Calculated properties

At the r²SCAN+rVV10 level, Sr3Ga2Se6 (C2/c) shows a net moment of 0.00 μB per atom.
According to r²SCAN, of the electrons alone, KCu3Se2 (P-3m1) has a birefringence of 0.518 and a refractive index of 2.438.
According to r²SCAN+rVV10, BaCrF8 (P-1) has a largest atomic moment of 0.57 μB, a magnetisation of 0.11 T and a lead of parallel spins over the best other order of 22 meV per magnetic atom.
According to r²SCAN, for one domain at 0 K, BiMoSbO6 (Pca2_1) has a size of the longitudinal piezoelectric coefficient d along c of 59.9 pC/N.
According to DFT-r2SCAN, MgGa3Ge (P4/nmm) has a share of sunlight that a flat surface absorbs of 22 %, a plasmonic quality −ε1/ε2 at 250 nm of 3.32, a reflectance at 250 nm of 84 % and a transmittance of daylight through a film 10 nm thick of 6 %.
At the r²SCAN+U level, elpasolite K2NaFeF6 shows a calculated band gap of 4.01 eV.
At the PBEsol, at 300 K with vibrations level, TbCd3 (P63/mmc) shows a volume at 300 K with vibrations by PBEsol of 22.77 Å³ per atom. When TbCd3 (P63/mmc) is measured, the volume is 23.12 Å³/atom (diffraction).
According to r²SCAN+rVV10, Hg4ZrCl5 (Cmmm) (wavelength: 633, thickness: 10) has a yellowness b* of 13, a chroma C* of 14, a share of sunlight that a flat surface absorbs of 59 %, a transmittance of daylight through a film 10 nm thick of 81 %, a width of the hyperbolic range of photon energy of 2.48 eV and a contrast of the reflectance between polarisations at 633 nm of 73 points.
According to DFT-r2SCAN, Sr3In5 (Cmcm) has a volume of 31.4 Å³ per atom.
According to DFT-r2SCAN, Sr2RuIr3 (R-3m) has a density of 12.33 g/cm³, a cohesive energy of 5.39 eV/atom and a states at Fermi level of 0.76 per eV per atom.
At the DFT-r2SCAN level, ZrCoP (Pnma) shows a volume of 13.8 Å³ per atom.
At the DFT-r2SCAN level, CaFeH3 (Pm-3m) shows an energy of formation of -0.35 eV per atom.